Calculated properties

We ran r2SCAN meta-GGA on C2HfZr (R-3m, #166) (+2% (0001) biaxial strain) and found that its atomic volume is 13.2 Å³/atom.
Experiment gives AuZn3 (Pm-3n) a volume of 15.43 Å³/atom (diffraction). When AuZn3 (Pm-3m, #221) is calculated with DFT (PBE), the atomic volume is 15.5 Å³/atom.
When PtPd3CuAl3 (P4mm) (-3.6% biaxial strain in the (100) plane) is calculated with r2SCAN meta-GGA, the atomic volume is 13.9 Å³/atom.
When Se5TaV (I4mm, #107) (under 2 GPa pressure) is calculated with DFT (PBEsol), the atomic volume is 34.5 Å³/atom.